Calculated properties

Bi1 I2 S2 Sb1 [Pmn21, orthorhombic] by PBE+D3(BJ) => lattice parameter a 4.101 Å, b-axis length 8.440 Å, lattice constant c 10.19 Å, density ρ 6.110 g/cm³, mean nearest-neighbor separation 2.773 Å, shortest Bi–X distance (X in the first shell) 2.648 Å
rosiaite (lead metaantimonate), under 1.5 GPa pressure by DFT (PBE) => lattice parameter a 5.368 Å, lattice constant c 5.405 Å, density ρ 6.729 g/cm³, mean nearest-neighbor separation 2.082 Å, shortest O–X distance (X in the first shell) 2.021 Å, longest O–X distance (X = first-shell neighbor) 2.021 Å; vs observed: PbSb2O6 (P-31m) at ambient pressure: a = 5.301, c = 5.379 Å (diffraction)
Cd2 Hg1 Se1 Te2 [P3m1, trigonal] by DFT (PBEsol) => lattice parameter a 4.507 Å, lattice constant c 11.03 Å, density ρ 6.499 g/cm³, mean nearest-neighbor separation 2.733 Å
Co1 Rh7 Ru6 [P3m1, trigonal], (0001) plane strained biaxially by +2% by DFT (PBE) => lattice parameter a 2.769 Å, lattice constant c 29.74 Å, density ρ 11.65 g/cm³, mean nearest-neighbor separation 2.642 Å, shortest Ru–X distance (X in the first shell) 2.560 Å, longest Ru–X distance (X = first-shell neighbor) 2.769 Å
orthorhombic TiNiSi [Pnma, orthorhombic] by DFT (PBE) => lattice parameter a 6.161 Å, b-axis length 3.666 Å, lattice constant c 7.030 Å, density ρ 5.633 g/cm³, mean nearest-neighbor separation 2.402 Å, shortest Ti–X distance (X in the first shell) 2.587 Å; vs observed: a = 6.139 Å (powder, Guinier X-ray diffraction, on the paper's own axes)
tantalum digermanide [I4/mmm, tetragonal] by DFT (r2SCAN) => lattice parameter a 3.379 Å, lattice constant c 8.457 Å, density ρ 11.22 g/cm³, mean nearest-neighbor separation 2.763 Å, minimum pair distance r_min around Ta sites 2.763 Å; vs observed: TaGe2 (CrSi2 type, P6222): density = 11.392 g/cm³ (X-ray density)
8H-silicon carbide [P63mc, hexagonal] by DFT (PBEsol) => lattice parameter a 3.079 Å, lattice constant c 20.13 Å, density ρ 3.223 g/cm³, mean nearest-neighbor separation 1.885 Å, shortest C–X distance (X in the first shell) 1.884 Å, longest C–X distance (X = first-shell neighbor) 1.893 Å; vs observed: a = 3.079, c = 20.146 Å (8-layer polytype, diffraction); SiC (phase not stated): density = 3.21 g/cm³ (pore-free)
Cr3 O8 Si1 [Pmmm, orthorhombic] by DFT (PBE) => lattice parameter a 2.850 Å, b-axis length 6.231 Å, lattice constant c 6.264 Å, density ρ 4.659 g/cm³, mean nearest-neighbor separation 1.864 Å
In1 Pd2 Sr2 [C2/c, monoclinic], (100) plane strained biaxially by +3% by DFT (r2SCAN) => lattice parameter a 10.21 Å, b-axis length 6.237 Å, lattice constant c 8.617 Å, density ρ 6.283 g/cm³, mean nearest-neighbor separation 2.941 Å, shortest In–X distance (X in the first shell) 2.790 Å; vs observed: In1 Pd2 Sr2 (C2/c): a = 10.487, b = 6.035, c = 8.306 Å (Crystal structure determination, on the paper's own axes)
nickel monoaluminide [R-3m, rhombohedral], (0001) plane strained biaxially by +3% by DFT (PBEsol) => lattice parameter a 2.782 Å, lattice constant c 11.40 Å, density ρ 5.584 g/cm³, mean nearest-neighbor separation 2.489 Å, shortest Al–X distance (X in the first shell) 2.489 Å, longest Al–X distance (X = first-shell neighbor) 2.782 Å; vs observed: unstrained NiAl (Pm-3m): density = 5.86 g/cm³
BaPt2S3 [P41212] by DFT (PBE) => lattice parameter a 6.867 Å, lattice constant c 12.40 Å, density ρ 7.085 g/cm³, mean nearest-neighbor separation 2.472 Å, shortest Pt–X distance (X in the first shell) 2.312 Å, longest Pt–X distance (X = first-shell neighbor) 2.354 Å; vs observed: a = 6.765, c = 12.349 Å (diffraction)
ordered MgGe0.5Si0.5N2 [Pc, monoclinic], uniaxial strain ε = -0.75% along [001] by DFT (PBE) => lattice parameter a 5.129 Å, b-axis length 6.605 Å, lattice constant c 5.380 Å, density ρ 3.742 g/cm³, mean nearest-neighbor separation 1.869 Å, shortest Ge–X distance (X in the first shell) 1.855 Å